Simulation summary

r2SCAN+rVV10 run on RbIrH2Cl8 (P-1), 193Ir Mössbauer spectrum finished: Ir quadrupole splitting = 3.50 mm/s, electric field gradient Vzz at Ir = 22.5 ×10²¹ V/m², asymmetry parameter of the electric field gradient at Ir = 0.25
r2SCAN run on Ti6NbZn (P4/mmm) finished: Curie–Weiss temperature = -105 K
r2SCAN run on Y3Pt2AuZn3 (P-62m) finished: electric field gradient Vzz at Pt = 29.1 ×10²¹ V/m², asymmetry parameter of the electric field gradient at Pt = 0.00, electric field gradient Vzz at Au = 5.93 ×10²¹ V/m², asymmetry parameter of the electric field gradient at Au = 0.00
HSE06 run on RbEuTiO4 (P4/nmm) finished: calculated smallest direct band-gap energy Eg,dir = 2.83 eV
r2SCAN + SOC run on Ta2Fe3Al (P63/mmc) finished: magnetic anisotropy energy density = 5.84 MJ/m³, MCA energy = 1.0 meV per magnetic atom
r2SCAN+rVV10 run on Ba2HgThS5 (Cmc21) finished: electric field gradient Vzz at Hg = 45.7 ×10²¹ V/m², asymmetry parameter of the electric field gradient at Hg = 0.40, Hg NQCC (absolute value) = 427 MHz, highest ν_NQR(Hg) = 219 MHz
r2SCAN + SOC run on Zr2CrCo3 (R-3m) finished: Zr orbital magnetic moment (spin quantization axis along c) = -0.020 μ_B, Zr orbital magnetic moment (spin quantization axis along a) = -0.018 μ_B, Cr orbital magnetic moment (spin quantization axis along a) = -0.007 μ_B
r2SCAN run on TaPdPt (Ama2) finished: electric field gradient Vzz at Ta = -4.84 ×10²¹ V/m², Ta NQCC (absolute value) = 371 MHz, highest ν_NQR(Ta) = 79.5 MHz
r2SCAN + SOC run on YFe5Ga7 (Imm2) finished: magnetic anisotropy energy density = 0.11 MJ/m³, MCA energy = 0.026 meV per magnetic atom, anisotropy field = 0.39 T, κ (magnetic hardness) = 0.52, upper limit of the energy product = 102 kJ/m³
r2SCAN run on La6Ni2Ir (P21/c) finished: electric field gradient Vzz at Ir = 11.2 ×10²¹ V/m², asymmetry parameter of the electric field gradient at Ir = 0.49
MS2 run on antifluorite Li2O finished: K0 = 89 GPa; vs lab value: bulk modulus = 82 GPa (300 K, from elastic constants by inelastic neutron scattering)
r2SCAN+rVV10 run on LaIrIn2Te (P4/mmm) finished: Ir NQCC (absolute value) = 1545 MHz, highest ν_NQR(Ir) = 772 MHz